First-principles data

Calculations on Al2 La1 Lu1 O6 (space group P3̄m1, trigonal) with HSE06+BSE yield a refractive index n at 589 nm with electron-hole interaction of 2.006.
Calculations on Ca1 Ge1 N4 Si1 Zn1 (space group I4̄, tetragonal) with HSE06+BSE yield a refractive index n at 589 nm with electron-hole interaction of 2.347.
Calculations on MgAt2 (space group P-3m1) with HSE06+BSE yield a refractive index n at 589 nm with electron-hole interaction of 2.571.
With HSE06+BSE, we obtain for SrCaMg4O6 (space group C2/m) a refractive index n at 589 nm with electron-hole interaction of 1.930.
With HSE06+BSE, we obtain for Mg6 O8 Sn1 (space group Fm3̄m, cubic) (-0.75% biaxial strain in the (001) plane) a refractive index n at 589 nm with electron-hole interaction of 1.836.
Experiment gives BaAl2O4 (P63) a refractive index of 1.683 (at 589 nm). With HSE06+BSE, we obtain for BaAl2O4 (space group P6322) a refractive index n at 589 nm with electron-hole interaction of 1.792.
Measurements on unstrained SiC (α, 6H, P63mc) find a refractive index of 2.67. With HSE06+BSE, we obtain for moissanite-6H (silicon carbide) (+1.8% shear strain between [11-20] and [1-100]) a refractive index n at 589 nm with electron-hole interaction of 2.656.
Experimentally, unstrained ZrO2 (phase not stated) has a refractive index of 2.19 (average index). Calculations on zirconia (ZrO₂) (space group Pca2₁, orthorhombic) (+3% biaxial strain in the (010) plane) with HSE06+BSE yield a refractive index n at 589 nm with electron-hole interaction of 2.330.
With G0W0+BSE, we obtain for Al1 In1 S4 Sr1 (space group P4/nbm, tetragonal) a refractive index n at 589 nm with electron-hole interaction of 2.304.
With HSE06+BSE, we obtain for Al1 B2 Ga5 N8 (space group P3m1, trigonal) a refractive index n at 589 nm with electron-hole interaction of 2.342.
Calculations on H6 Ra1 Sn1 (space group R3̄, rhombohedral) with HSE06+BSE yield a refractive index n at 589 nm with electron-hole interaction of 2.404.
Calculations on Y2H2FBr3 (space group P3m1) (on the lattice of Sc2H2FBr3) with HSE06+BSE yield a refractive index n at 589 nm with electron-hole interaction of 2.206.
With HSE06+BSE, we obtain for Zn2HfGeO6 (space group R3) a refractive index n at 589 nm with electron-hole interaction of 2.045.
With HSE06+BSE, we obtain for Al2 Mg1 Se4 (space group I4̄, tetragonal) a refractive index n at 589 nm with electron-hole interaction of 2.569.
Calculations on Hf1 N1 O2 Y1 (space group I2₁2₁2₁, orthorhombic) (at 10 GPa) with HSE06+BSE yield a refractive index n at 589 nm with electron-hole interaction of 2.397.
In the lab, unstrained Mg2GeO4 (Fd-3m) shows a refractive index of 1.769 (powder, at 589 nm, grain immersion in white light). With HSE06+BSE, we obtain for magnesium orthogermanate (Mg₂GeO₄) (space group I4̄2d, tetragonal) (+3% biaxial strain in the (001) plane) a refractive index n at 589 nm with electron-hole interaction of 1.791.
Calculations on Bi2 Br1 I3 La2 O4 (space group I4mm, tetragonal) with G0W0+BSE yield a refractive index n at 589 nm with electron-hole interaction of 2.425.
With HSE06+BSE, we obtain for Li2SOH2 (space group Pm) a refractive index n at 589 nm with electron-hole interaction of 1.958.
Calculations on F1 Ge1 O3 Pb1 Tl1 (space group P6̄m2, hexagonal) (at 10 GPa) with HSE06+BSE yield a refractive index n at 589 nm with electron-hole interaction of 2.482.
With evGW+BSE, we obtain for RbTl3I4 (space group Cmmm) a refractive index n at 589 nm with electron-hole interaction of 2.209.
With HSE06+BSE, we obtain for Al1 Ga1 Na2 S1 Se3 (space group P1, triclinic) a refractive index n at 589 nm with electron-hole interaction of 2.498.
Calculations on H2 O1 Se1 (space group Pca2₁, orthorhombic) (at 6 GPa) with HSE06+BSE yield a refractive index n at 589 nm with electron-hole interaction of 2.523.
With HSE06+BSE, we obtain for As3 N5 (space group C2/c, monoclinic) a refractive index n at 589 nm with electron-hole interaction of 2.212.
With HSE06+BSE, we obtain for NaAlS2 (space group I-42d) a refractive index n at 589 nm with electron-hole interaction of 2.203.